Au₃Ni₅ in I4̄m2, no. 119
functional: DFT (PBEsol)
C13: 171.9 GPa
C33: 262.6 GPa
C44: 77.92 GPa
maximum site-projected spin moment: 0.528 μ_B
Poisson's ratio (Hill): 0.361
polycrystalline longitudinal elastic wave velocity vl: 4.471 km/s

Zr2FeN in P63/mmc
functional: DFT (LDA)
C13: 116.4 GPa
C33: 357.1 GPa
C44: 56.98 GPa
maximum site-projected spin moment: 0.735 μ_B
E_MCA (positive: easy axis, negative: easy plane): -0.019 meV per atom
MAE per unit volume (positive for easy-axis anisotropy): -0.217 MJ/m³

CGeLaMn₂Si in P4mm, no. 99
functional: DFT (PBEsol)
C13: 84.88 GPa
C33: 260.7 GPa
C44: 115.5 GPa
maximum site-projected spin moment: 0.399 μ_B
Poisson's ratio (Hill): 0.222
polycrystalline longitudinal elastic wave velocity vl: 6.716 km/s

AlFe₂Rh₂Ti₂Zn in P4̄m2, no. 115
functional: DFT (PBEsol)
C13: 154.5 GPa
C33: 319.5 GPa
C44: 106.1 GPa
maximum site-projected spin moment: 0.179 μ_B
Poisson's ratio (Hill): 0.301
polycrystalline longitudinal elastic wave velocity vl: 6.408 km/s

Cd₂Mg₃Te₆Zn in P3m1, no. 156
functional: DFT (r2SCAN)
C13: 26.08 GPa
C33: 72.36 GPa
C44: 12.14 GPa
Poisson's ratio (Hill): 0.338
polycrystalline longitudinal elastic wave velocity vl: 3.560 km/s
polycrystalline transverse sound velocity: 1.762 km/s

Al₄CoIr₂ in P4/mmm, no. 123, keeping the Cu₂CoAl₄ lattice
functional: DFT (PBEsol)
C13: 189.5 GPa
C33: 286.9 GPa
C44: 95.05 GPa
maximum site-projected spin moment: 0.250 μ_B
Poisson's ratio (Hill): 0.343
polycrystalline longitudinal elastic wave velocity vl: 5.820 km/s

CrPd₆Rh in P4/mmm, no. 123
functional: DFT (PBEsol)
remark: not the ground state; doubtful
C13: 166.8 GPa
C33: 259.6 GPa
C44: 108.5 GPa
maximum site-projected spin moment: 2.853 μ_B
Poisson's ratio (Hill): 0.328
polycrystalline longitudinal elastic wave velocity vl: 5.137 km/s

CdGeS₄Tl₂ in I4̄2m, no. 121
functional: DFT (PBEsol)
C13: 18.75 GPa
C33: 94.28 GPa
C44: 8.69 GPa
Poisson's ratio (Hill): 0.333
polycrystalline longitudinal elastic wave velocity vl: 2.840 km/s
polycrystalline transverse sound velocity: 1.420 km/s

GeMg₂P₄Sn in I4̄, no. 82
functional: DFT (PBEsol)
C13: 54.02 GPa
C33: 80.44 GPa
C44: 40.35 GPa
Poisson's ratio (Hill): 0.310
polycrystalline longitudinal elastic wave velocity vl: 5.624 km/s
polycrystalline transverse sound velocity: 2.950 km/s

Br₆CaSbTl in P312, no. 149
functional: DFT (PBEsol)
C13: 11.37 GPa
C33: 13.86 GPa
C44: 6.78 GPa
Poisson's ratio (Hill): 0.350
polycrystalline longitudinal elastic wave velocity vl: 2.231 km/s
polycrystalline transverse sound velocity: 1.071 km/s

PdTa in P4/nmm, no. 129
functional: LDA+SOC
C13: 188.8 GPa
C33: 332.4 GPa
C44: 126.0 GPa
Poisson's ratio (Hill): 0.368

Sr2Ag2CoO2Se2 in I4/mmm
functional: DFT (PBEsol)
C13: 60.22 GPa
C33: 76.93 GPa
C44: 37.12 GPa
maximum site-projected spin moment: 1.979 μ_B
Poisson's ratio (Hill): 0.312
polycrystalline longitudinal elastic wave velocity vl: 4.222 km/s
measured: ordered moment = 3.7 μB (for Co, 5 K, powder neutron diffraction)

MoSeTe in P3m1, no. 156, keeping the MnSeTe lattice
functional: rVV10
C13: 40.67 GPa
C33: 90.58 GPa
C44: 38.99 GPa
Poisson's ratio (Hill): 0.259

Si₂V in I4/mmm, no. 139, keeping the VGe₂ lattice
functional: hybrid DFT (HSE06)
C13: 32.22 GPa
C33: 230.9 GPa
C44: 148.5 GPa
Poisson's ratio (Hill): 0.124
polycrystalline longitudinal elastic wave velocity vl: 7.476 km/s
polycrystalline transverse sound velocity: 4.899 km/s
measured: unstrained Si2V (P6222): Poisson's ratio = 0.167; unstrained Si2V (P6422): longitudinal speed of sound = 8.76 km/s (by ultrasonic measurement), transverse speed of sound = 5.54 km/s (by ultrasonic measurement)

Al₂SnTe in I4̄2d, no. 122, keeping the Al₂SnSe lattice
functional: DFT (PBEsol)
C13: 64.16 GPa
C33: 96.40 GPa
C44: 29.52 GPa
Poisson's ratio (Hill): 0.363
polycrystalline longitudinal elastic wave velocity vl: 4.735 km/s
polycrystalline transverse sound velocity: 2.194 km/s

Al₂Ca₂S₅ in P3̄m1, no. 164
functional: rev-vdW-DF2
C13: 21.51 GPa
C33: 56.90 GPa
C44: 16.96 GPa
Poisson's ratio (Hill): 0.275

AgAl₃Eu in I4mm, no. 107
functional: hybrid DFT (HSE06)
C13: 50.29 GPa
C33: 94.96 GPa
C44: 43.92 GPa
maximum site-projected spin moment: 6.968 μ_B
Poisson's ratio (Hill): 0.251
polycrystalline longitudinal elastic wave velocity vl: 4.634 km/s

Sr2NiO3Cl in P4/nmm
functional: DFT (r2SCAN)
C13: 38.44 GPa
C33: 56.17 GPa
C44: 42.27 GPa
maximum site-projected spin moment: 0.933 μ_B
Poisson's ratio (Hill): 0.218
polycrystalline longitudinal elastic wave velocity vl: 4.972 km/s

AlGaN₃Sc in P3m1, no. 156
functional: DFT (PBEsol)
C13: 93.96 GPa
C33: 505.0 GPa
C44: 118.4 GPa
Poisson's ratio (Hill): 0.244
polycrystalline longitudinal elastic wave velocity vl: 8.946 km/s
polycrystalline transverse sound velocity: 5.203 km/s

Li₂SSe₃V₂ in P3m1, no. 156
functional: DFT (PBEsol)
C13: 37.00 GPa
C33: 122.2 GPa
C44: 47.52 GPa
Poisson's ratio (Hill): 0.215
polycrystalline longitudinal elastic wave velocity vl: 5.389 km/s
polycrystalline transverse sound velocity: 3.246 km/s

Cs₂Li₄O₆Re in P3̄m1, no. 164
functional: DFT (PBEsol)
C13: 23.14 GPa
C33: 122.9 GPa
C44: 23.90 GPa
Poisson's ratio (Hill): 0.260
polycrystalline longitudinal elastic wave velocity vl: 4.330 km/s
polycrystalline transverse sound velocity: 2.467 km/s

AuCrMg₂N in P4/mmm, no. 123
functional: DFT (PBEsol)
remark: not the ground state
C13: 59.25 GPa
C33: 291.2 GPa
C44: 77.10 GPa
maximum site-projected spin moment: 2.407 μ_B
Poisson's ratio (Hill): 0.229
polycrystalline longitudinal elastic wave velocity vl: 4.893 km/s

AsSc in P6₃/mmc, no. 194
functional: DFT (PBEsol)
C13: 56.43 GPa
C33: 199.4 GPa
C44: 74.78 GPa
Poisson's ratio (Hill): 0.238
polycrystalline longitudinal elastic wave velocity vl: 5.888 km/s
polycrystalline transverse sound velocity: 3.453 km/s

HfO₆ScTa in P3̄1c, no. 163
functional: DFT (r2SCAN)
C13: 115.0 GPa
C33: 207.5 GPa
C44: 96.44 GPa
Poisson's ratio (Hill): 0.281
polycrystalline longitudinal elastic wave velocity vl: 6.352 km/s
polycrystalline transverse sound velocity: 3.508 km/s

CaO₂PbS₂Zn₂ in P3m1, no. 156
functional: rev-vdW-DF2
C13: 49.00 GPa
C33: 103.7 GPa
C44: 30.64 GPa
Poisson's ratio (Hill): 0.310
polycrystalline longitudinal elastic wave velocity vl: 4.606 km/s
polycrystalline transverse sound velocity: 2.417 km/s

InTe₂ in P3̄m1, no. 164
functional: DFT (PBEsol)
C13: 43.48 GPa
C33: 72.10 GPa
C44: 18.67 GPa
Poisson's ratio (Hill): 0.357
polycrystalline longitudinal elastic wave velocity vl: 3.299 km/s
polycrystalline transverse sound velocity: 1.554 km/s

AgCo₂Ni in P4/mmm, no. 123
functional: DFT (PBEsol)
C13: 146.5 GPa
C33: 258.8 GPa
C44: 113.0 GPa
maximum site-projected spin moment: 1.726 μ_B
E_MCA (positive: easy axis, negative: easy plane): 0.133 meV per atom
MAE per unit volume (positive for easy-axis anisotropy): 1.785 MJ/m³

Se₂Ta in R3m, no. 160, P = 6 GPa
functional: rVV10
C13: 37.58 GPa
C33: 131.8 GPa
C44: 26.85 GPa
Poisson's ratio (Hill): 0.286

CV2 in P-3m1
functional: DFT (r2SCAN)
C13: 107.8 GPa
C33: 484.4 GPa
C44: 75.54 GPa
Poisson's ratio (Hill): 0.289
polycrystalline longitudinal elastic wave velocity vl: 8.194 km/s
polycrystalline transverse sound velocity: 4.461 km/s

YIrP in P-6m2
functional: vdW-DF2
C13: 74.35 GPa
C33: 124.8 GPa
C44: 36.84 GPa
Poisson's ratio (Hill): 0.360
polycrystalline longitudinal elastic wave velocity vl: 4.377 km/s
polycrystalline transverse sound velocity: 2.047 km/s

Al₂Fe₂Y in I4/mmm, no. 139
functional: DFT (r2SCAN)
C13: 70.35 GPa
C33: 145.9 GPa
C44: 56.10 GPa
maximum site-projected spin moment: 2.105 μ_B
Poisson's ratio (Hill): 0.297
polycrystalline longitudinal elastic wave velocity vl: 5.388 km/s

Mn2V3Pt2Ni3 in P4/mmm
functional: DFT (r2SCAN)
remark: doubtful
C13: 165.5 GPa
C33: 262.5 GPa
C44: 112.6 GPa
maximum site-projected spin moment: 3.997 μ_B
Poisson's ratio (Hill): 0.300
polycrystalline longitudinal elastic wave velocity vl: 5.253 km/s